Formula  Symmetry  Case  Functional  Remark  Result  observed
orthorhombic ordered W₀.₅Mo₀.₅Si₂  Cmmm, orthorhombic  under biaxial strain of +3% in the (100) plane, other dimensions fixed  PBE  doubtful  average DOS within approximately ±0.2 eV of the Fermi level 0.101 states/eV per atom  -
NaP2SbSe6  C2  -  LDA  doubtful: it includes the strain energy of another functional's geometry  ΔEf -0.3 eV atom⁻¹  -
rhombohedral CuNbO₃  R3̄c, rhombohedral  under uniaxial strain of -3.6% in the [11̄00] direction, other dimensions fixed  LDA  -  calculated smallest direct gap 0.359 eV  unstrained CuNbO3 (C2/m): smallest direct gap = 2.09 eV (powder, diffuse reflectance)
cubic BTO  -  -  GW (G0W0 from PBE)  -  calculated band gap 3.0 eV  band gap = 3.41 eV (thermal gap from high-temperature equilibrium conductivity (above 600 C), conductivity minimum vs PO2)
PdAuBi8  C222  -  PET-OMat-S (machine-learned potential)  -  cell volume per atom 29 Å³/atom  -
PtGe2Se3  Immm  -  WC  -  average DOS within approximately ±0.2 eV of the Fermi level 0.368 states/eV per atom  -
monoclinic IrNi₂Si₄Ti  Pm, monoclinic  at the lattice parameters of TiIrPd₂Si₄  PW91  -  average DOS within approximately ±0.2 eV of the Fermi level 0.372 states/eV per atom  -
monoclinic ordered Rb₀.₅K₀.₅H₂N  Pm, monoclinic  under uniaxial strain of +1.5% in the [100] direction, other dimensions fixed  HSE06  -  calculated smallest direct gap 3.698 eV  -